trigonal ordered LaPd2In0.5Al0.5(10-10) surface in No. 164, film 11.7 angstroms in thickness
functional: DFT-PBEsol
vacuum work function: 3.40 eV

orthorhombic Be1 P2 Si1 in No. 31
functional: DFT (LDA)
remark: doubtful: it includes the strain energy of another functional's geometry
formation energy: -0.32 eV/atom

hafnium zirconium bismuth antimonide (HfZrBiSb), (11-20) surface slab, ~10 Å thick, outermost Bi replaced by Pb
functional: DFT-PBEsol
average DOS within approximately ±0.2 eV of the Fermi level: 0.716 states/eV per atom

cubic magnesium platinum boride (Mg2Pt6B) in No. 225, substitutional Cd on the Mg site (Cd_Mg), 1 in every 8 substituted
functional: optB86b-vdW
average DOS within approximately ±0.4 eV of the Fermi level: 0.498 states/eV per atom

rhombohedral Mo1 S1 Se9 V4 in No. 160, neutral Se vacancy defect (Va_Se) (site 3 of 9), 45-atom supercell
functional: HSE12
total spin magnetic moment of the cell: 14 Bohr magnetons
maximum local spin moment: 1.936 Bohr magnetons

rhombohedral B2 Ga2 In1 Sb5(11-20) surface in No. 160, film 8.2 angstroms in thickness
functional: optPBE-vdW
electron affinity χ: 4.43 eV

In4Ga3Sb7 in Imm2
functional: DFT-HSE06
theoretical largest gap near E_F: 0.333 eV
theoretical highest occupied to lowest unoccupied eigenvalue gap: 0.333 eV

rhombohedral gallium sulfide (GaS) in No. 166, substitutional Ge on the S site (Ge_S), 1 in every 14 substituted
functional: DFT (LDA)
theoretical largest gap near E_F: 0.286 eV
theoretical highest occupied to lowest unoccupied eigenvalue gap: 0.214 eV
experimental value: GaS (3-layer polytype, R-3m): band gap 2.55 eV (film, room-temperature photoluminescence)

tetragonal ordered In0.2Al0.8P0.4As0.6 in No. 119, substitutional Zn on the In site (Zn_In), 1 in every 5 substituted
functional: DFT-r2SCAN
remark: doubtful: the moment doesn't fit the electron count, so bands are partly filled on this k-mesh
total spin magnetic moment of the cell: 0.628 Bohr magnetons
maximum local spin moment: 0.042 Bohr magnetons

orthorhombic In-Sn compound InSn5(010) surface in No. 65, film 14.4 angstroms in thickness
functional: DFT (LDA)
remark: doubtful
vacuum work function: 4.24 eV

cesium vanadium molybdenum oxide (CsVMo2O8), (10-10) surface slab, ~15 Å thick, outermost Mo replaced by W
functional: DFT-HSE06
electron affinity χ: 3.86 eV

tetragonal Ge1 Ru1 Si1(001) surface in No. 129, film 21.5 angstroms in thickness
functional: r2SCAN+SOC
vacuum work function: 4.82 eV